reidite (ZrSiO4), (001) face, 7.8 Å film by DFT-PBE -> electron affinity 3.18 eV
ordered Bi2S0.5Se1.5Te (space group C2/m, monoclinic) by PBE+D3(BJ) -> volume 29.4 Å³/atom
Cd4Hg2SSe5 (space group Cm, monoclinic), neutral S self-interstitial, 36-atom cell by DFT-r2SCAN -> largest shift of a host atom 1.250 Å
cubic PdSe2 (001), 6.3 Å film by DFT-PBE -> mean distance to the nearest neighbour 2.490 Å, distance between the film's outermost nuclei 4.837 Å, shortest distance between two atoms 2.460 Å
MgZn3O4 (space group P3m1), neutral Zn vacancy (site 6 of 6), 48-atom cell by DFT-PBEsol -> mean outward shift of the defect site's first shell of neighbours 0.279 Å, largest shift of a host atom 0.301 Å
zinc-blende SiGe (space group F-43m), (110) surface, 4.0 Å film, hydrogen-capped by DFT-PBEsol -> electron affinity 2.86 eV
InB5Al2N8 (space group I-4m2, tetragonal), neutral In-on-Al antisite, 32-atom cell by HSE06@PBE -> calculated widest gap near the Fermi level 4.005 eV, calculated gap between filled and empty levels 4.005 eV
ordered Zn0.6Cd0.4S0.8Se0.2 (space group Cm, monoclinic) by DFT-r2SCAN -> mean electron effective mass 0.16 m_e
anatase TiO2 (space group I4_1/amd, tetragonal) by DFT-r2SCAN -> bulk modulus 199 GPa; vs experiment: bulk modulus 190 GPa (anatase, 298 K, isothermal)
2H-WS2 (space group P63/mmc), sheet, 2 layers by DFT-r2SCAN -> ionization energy 5.52 eV; vs experiment: WS2 (R3m): ionisation energy 5.74 eV (film, 1 layer)
PbSnSTe (space group R3m) by DFT-PBE -> lattice constant a 4.388 Å, lattice constant c 21.60 Å, density 6.716 g/cm³, mean distance to the nearest neighbour 3.021 Å, shortest distance between two atoms 2.959 Å
ZrGeTe4 (110) (space group Cmc2_1, orthorhombic), 3.8 Å film by DFT-PBE -> mean distance to the nearest neighbour 2.706 Å, distance between the film's outermost nuclei 4.489 Å, shortest distance between two atoms 2.625 Å